Calculated properties

Calculations on the lead selenide Pb3Se4 in C2/m (on the lattice of Sn3Se4) with r2SCAN (remark: without LO-TO splitting) yield a highest phonon wavenumber at q = 0 (without LO–TO splitting) of 162 cm⁻¹.
With MS-PBEl, we obtain for Fe2Ga3 intermetallic in P-3m1 a magnetic moment per atom of 0.8 μB per atom.
Calculations on NiSi2P3 in Imm2 (+2% uniaxial strain along [100]) with LDA yield a DOS near EF (about ±0.2 eV) of 0.259 states/eV per atom, an E_strained − E_unstrained of 3.247 meV per atom and a σ_uniaxial (tensile > 0) of 2.593 GPa.
Calculations on ScTlSSe in P-6m2 with PBEsol (remark: doubtful) yield an electron effective mass of 1.05 m_0.
Calculations on ordered Cd0.8Hg0.2S0.8Te0.2 in Imm2 with TPSS (remark: doubtful: it includes the strain energy of another functional's geometry) yield an E_form of -0.4 eV atom⁻¹.
Calculations on MgCa5SSe5 in Cm with PBEsol yield a hole effective mass mh* harmonically averaged over directions of 0.393 m_0, a GH of 35.80 GPa, a Hill Young's modulus EH of 88.22 GPa, a maximum phonon frequency at Γ (simulation cell) of 267.6 cm⁻¹, an energy relative to the composition-weighted average of Mg6SSe5 and Ca6SSe5 in their C2/m forms of 17.51 meV per atom and a Hill-averaged Poisson ratio of 0.232.
Calculations on SbB3P2As2 in P3m1 with r2SCAN yield an E_form of -0.1 eV atom⁻¹.
In the lab, PbBr2 (Pnma) at ambient pressure shows an optical gap of 3.97 eV (8 K, polarized reflectance). Calculations on cotunnite-type PbBr2 in Pnma (at 2 GPa) with PBEsol yield a calculated minimum direct band gap of 3.092 eV.
Calculations on ordered Sc0.5In0.25Ga0.25N in Cm with PBEsol on HSE06 bands + spin-orbit coupling yield an orientation-averaged electron mobility at room temperature of 170.8 cm²/(V s).
Calculations on the cesium gold fluoride Cs2AuF in R-3m with PBEsol yield a bulk modulus B of 16 GPa.
With PBEsol on HSE06 bands + spin-orbit coupling, we obtain for the yttrium indium aluminum nitride YIn2AlN4 in Pm an orientation-averaged electron mobility at room temperature of 740.4 cm²/(V s) and a Tr(μh)/3 at room temperature of 18.92 cm²/(V s).
Calculations on Ti6In2CN in Fm-3m with r2SCAN yield a bulk modulus B of 160 GPa.
With MACE-MPA-0 (machine-learned potential), we obtain for HgMg3STe3 in Amm2 (remark: without LO-TO splitting) a highest phonon wavenumber at q = 0 (without LO–TO splitting) of 300 cm⁻¹.
Calculations on Fe5Ir intermetallic in C2/m with r2SCAN yield a magnetic moment per atom of 2.4 μB per atom.
Calculations on Mg2Ge2PN3 in C2 with PET-OMAD-S (machine-learned potential) yield a GH of 56.19 GPa, a Hill Young's modulus EH of 145.1 GPa, a maximum phonon frequency at Γ (simulation cell) of 670.9 cm⁻¹, an energy relative to the composition-weighted average of MgGeP2 and MgGeN2 in their I-42d forms of 121.4 meV per atom, a Hill-averaged Poisson ratio of 0.291 and a longitudinal wave speed cL in a polycrystal of 6.892 km/s.
Calculations on K2RbNaOI2 in I4mm with N12 yield a one-third of the trace of the high-frequency dielectric tensor of 3.011 and a static refractive index n(0) averaged over directions of 1.735.
Calculations on the barium zirconium oxide Ba4Zr3O10 in I4/mmm with HISS yield an electron effective mass of 0.51 m_0.
With SCAN0, we obtain for Sc3Al2N5 in R-3m (+2% biaxial strain in the (0001) plane) a calculated minimum direct band gap of 3.962 eV.
Calculations on GaBNP in P3m1 (-2.4% biaxial strain in the (0001) plane) with PBEsol yield an out-of-plane strain normal to (0001) of 0.563 %.
With r2SCAN, we obtain for ordered Zr0.5Hf0.5Ga3 in P4/mmm a volume of 17 Å^3/atom.
Calculations on GeGaAsTe in P3m1 with HSE06+D3(BJ) yield an electron effective mass of 0.19 m_0.
Calculations on ordered Mg0.5Hg0.5MnTe2 in Pm with r2SCAN (remark: not the ground state) yield a crystal density of 5.264 g/cc, an average nearest-neighbor distance of 2.763 Å, a length of lattice vector a of 7.850 Å, a unit-cell parameter b of 4.571 Å, a c-axis length of 7.878 Å and a conventional unit-cell parameter β of 109.4 degrees.
With PET-OMAD-S (machine-learned potential), we obtain for CaAuCu in Imm2 an E_form of -0.4 eV atom⁻¹.
With HSE06, we obtain for RbCsHCl in R3m (-0.8% biaxial strain in the (0001) plane) a wavenumber of the lowest-lying optical phonon at the Brillouin zone centre (negative if imaginary) of 47.85 cm⁻¹.
Calculations on AlBF4 in I-42m with DD-RSH-CAM yield a calculated minimum direct band gap of 7.105 eV.
With rVV10, we obtain for H2HgNCl in Pmma (remark: without LO-TO splitting) a highest phonon wavenumber at q = 0 (without LO–TO splitting) of 3237 cm⁻¹.
Calculations on hexagonal Sb2Te in P-3m1 (-0.8% uniaxial strain along [1-100]) with r2SCAN yield a DOS near EF (about ±0.2 eV) of 0.073 states/eV per atom.
With SOGGA, we obtain for ordered K0.5Na0.5ZnP in P-3m1 a wavenumber of the lowest-lying optical phonon at the Brillouin zone centre (negative if imaginary) of 66.93 cm⁻¹.
With PET-OMat-S+D3(BJ) (machine-learned potential), we obtain for ordered In0.75Al0.25As0.5Sb0.5 in Pmm2 (remark: without LO-TO splitting) a highest phonon wavenumber at q = 0 (without LO–TO splitting) of 321 cm⁻¹.
With r2SCAN, we obtain for ordered Cd0.25Zn0.75S0.75Te0.25 in P3m1 (-1.5% uniaxial strain along [1-100]) a volume of 23 Å^3/atom.
With PBEsol, we obtain for Zr2NbMo5 in C2/m (on the lattice of Ti2NbMo5) an intrinsic resistivity at 300 K of 8 micro-ohm cm.
In the lab, unstrained CuSeO3 (monoclinic, P21/c) shows an ordered moment of 0.46 μB (for Cu, 1.5 K, neutron diffraction). With HSE06+D3(BJ), we obtain for CuSeO3 in P-1 (on the lattice of AgSeO3) a maximum local spin moment of 0.726 μ_B.